First-principles data

[PET-MAD-S 1.6 (machine-learned potential)] AlB2-type yttrium diboride (P6/mmm): V/N = 12.2 Å³ per atom; vs observed: volume = 11.98 Å³/atom (diffraction)
[MACE-MPA-0 (machine-learned potential)] monoclinic ordered Zr0.5Hf0.5H2 (C2/m) (remark: doubtful: it relaxed to a cell whose proportions differ from the given one's by over 8%): V/N = 9.0 Å³ per atom